First-principles data

| formula | space group | theory | volume per atom [Å³/atom] | expt. |
|---|---|---|---|---|
| hexagonal LiSrVO4 | P6_3, #173 | r2SCAN+rVV10 | 14.1 | - |
| cubic Li4Rh8Sn3 | Pm-3m, #221 | r2SCAN meta-GGA | 14.8 | - |
| orthorhombic MnPtSi | Pnma, #62 | GGA-PBE | 14.2 | - |
| Hf6NiSi3 | Amm2 | r2SCAN meta-GGA | 17.9 | - |
| hexagonal Zr2V3Al | P6_3/mmc, #194 | r2SCAN meta-GGA | 17.5 | - |
| orthorhombic Rb5K2Te3 | Cmcm, #63 | r2SCAN+rVV10 | 52.1 | - |
| orthorhombic Li(NH3)Cl | Cmc2_1, #36 | r2SCAN+rVV10 | 11.6 | - |
| hexagonal AgTaSe2 | P6_3/mmc, #194 | HSEsol | 19.1 | - |
| HgAu2TeS | P31 | r2SCAN+rVV10 | 27.7 | - |
| rutile PtO2 | - | HSE06+D3 | 10.5 | - |
| tetragonal ordered Hg0.5Zn0.5S | I-42d, #122 | r2SCAN+rVV10 | 22.2 | - |
| VS4 | C2/c | r2SCAN+rVV10 | 21.9 | - |
| tetragonal Cs2ZnCo2Te4 | P4_2/nnm, #134 | r2SCAN+rVV10 | 32.2 | - |
| Cs2LiPtCl6 | P4/mmm | r2SCAN+rVV10 | 26.0 | - |
| tetragonal Cs3Sn2Br7 | I4/mmm, #139 | r2SCAN+rVV10 | 40.5 | - |
| VCr2Si | Fm-3m | r2SCAN meta-GGA | 12.4 | - |
| monoclinic FeF2 | C2/m, #12 | r2SCAN+U | 12.6 | FeF2 (P42/mnm): volume = 12.17 Å³/atom (diffraction) |
| orthorhombic Rh8B | Cmcm, #63 | r2SCAN meta-GGA | 13.0 | - |
| hexagonal Ta7Ir6B7 | P-6, #174 | GGA-PBE | 12.5 | - |
| trigonal LuYF6 | P-3, #147 | r2SCAN meta-GGA | 13.0 | - |
| hexagonal GdCoIr2B2 | P6_222, #180 | r2SCAN meta-GGA | 12.7 | - |
| monoclinic AgMnF4 | C2/m, #12 | r2SCAN+U+rVV10 | 14.0 | - |
| cubic CsPt2 | Fd-3m, #227 | GGA-PBE | 22.4 | - |
| cubic Ti3SbN | Pm-3m, #221 | r2SCAN meta-GGA | 14.8 | - |